First-principles data

Formula & Space group & Case & Functional & Result & measured \\
\hline
BaZnAl₃ & I4mm, No. 107 & - & DFT-HSE06 & bulk elastic modulus 54 GPa & - \\
ZnYScAl & F4̄3m, No. 216 & - & HISS & mean density of states in a window of roughly ±0.2 eV centred on EF 0.420 states/eV per atom; average electron speed at the Fermi level 5.209 10⁵ m/s; isotropic shear modulus μ (Hill approximation) 51.30 GPa; Young's modulus (Voigt–Reuss–Hill average) 124.9 GPa; stiffness matrix element C11 107.3 GPa; stiffness matrix element C12 56.73 GPa & - \\
changchengite (IrBiS) & - & - & DFT-r2SCAN & E_f -0.4 eV atom⁻¹ & - \\
MgHg2ZnTe2S2 & Fmm2 & - & DFT-HSE06 & highest Γ-point phonon frequency of the simulation cell 300.4 cm^-1; MgHg₂ZnS₄–MgHg₂ZnTe₄ mixing energy (I4̄2m endmembers as reference) 45.14 meV/atom & - \\
Pt₂Se₃Te & P3m1, No. 156 & uniaxial strain ∥ [11̄00]: -2% & HISS & mean density of states in a window of roughly ±0.2 eV centred on EF 0.102 states/eV per atom & - \\
MgCdZn₂O₄ & R3m, No. 160 & - & PET-MAD-S 1.6 (machine-learned potential) & average volume per atom 13 Å³ per atom & - \\
Zr₂Pd & Fmmm, No. 69 & - & DFT-HSE06 & average volume per atom 20 Å³ per atom & Zr2Pd (I4/mmm): volume = 19.87 Å³/atom (diffraction) \\
WAg₂Cu & P4/mmm, No. 123 & - & PET-OMat-S (machine-learned potential) & minimum optical phonon frequency ω_min at the Γ point (imaginary modes negative) 85.47 cm^-1 & - \\